* ordered Cd$_{0.25}$Zn$_{0.75}$Se in Pmm2, orthorhombic, (100) in-plane biaxial strain of +2.4%: SevenNet-0 (machine-learned potential) volume 25.8 Å³/atom
* SbTe in Fm$\bar{3}$m, cubic: DFT-LDA volume 30.2 Å³/atom
* Ba$_2$YCu$_3$O$_8$ in P4/mmm, tetragonal: r2SCAN meta-GGA volume 12.3 Å³/atom
* Ga$_2$Al$_2$As$_3$Bi in Pm, monoclinic, uniaxially strained by -0.5% along [100]: RPBE volume 27.0 Å³/atom
* Cs2PdI2F4 in C2/m, #12, uniaxial [010] strain of -0.5%: DFT (PBE) (remark: doubtful: the cell may not be fully relaxed) volume 32.0 Å³/atom
* ordered KCl$_{0.5}$Br$_{0.5}$ in R$\bar{3}$m, rhombohedral, (0001) in-plane biaxial strain of +2.25%: DFT (PBE) volume 35.9 Å³/atom
* RbLiSO$_4$ in P6$_3$, hexagonal: PBEsol+D3 volume 14.8 Å³/atom; vs experimental value: RbLiSO4 (P21/c): volume = 15.01 Å³/atom (diffraction)
* ReV3S8 in Pmm2: PBE+D3(BJ) volume 16.5 Å³/atom